Simulation summary

We ran DD-RSH-CAM on tetragonal ordered Mg0.5Cd0.5S (space group I-42d, No. 122) and found that its computed lowest direct band-gap energy E_dir is 3.956 eV. We ran HSE06 on cubic Mg3NSb (space group Pm-3m, No. 221) and found that its computed lowest direct band-gap energy E_dir is 1.561 eV. Measurements on Mg3NSb (Pm-3m) find a smallest direct gap of 1.3 eV (film, 295 K, optical absorption onset). We ran HSE06 on rhombohedral Na6SrF8 (space group R-3, No. 148) (in the unit cell of SrAg6F8) and found that its computed lowest direct band-gap energy E_dir is 7.353 eV. We ran HSE06 on rhombohedral TiSn2SiO6 (space group R3, No. 146) (in the unit cell of Sn2HfSiO6) and found that its computed lowest direct band-gap energy E_dir is 2.353 eV. We ran r2SCAN on monoclinic PdPtSe4 (space group P21/c, No. 14) (+4.5% (001) biaxial strain, out-of-plane dimension fixed) (remark: doubtful: the gap is so narrow that the bands may be crossed or inverted) and found that its computed lowest direct band-gap energy E_dir is 0.847 eV. When In4P2AsSb (space group P-4m2) is calculated with r2SCAN, the computed lowest direct band-gap energy E_dir is 0.216 eV. We ran LDA on monoclinic SiO2 (space group P21/c, No. 14) (-2.4% (001) biaxial strain, out-of-plane dimension fixed) and found that its computed lowest direct band-gap energy E_dir is 5.603 eV. As measured, unstrained SiO2 (P42/mnm) has an optical gap of 8.75 eV (single crystal, 290 K, optical absorption threshold). When orthorhombic H2HgNCl (space group Pmma, No. 51) (uniaxially strained by +0.5% along [010]) is calculated with GW (G0W0 from HSE06), the computed lowest direct band-gap energy E_dir is 5.261 eV.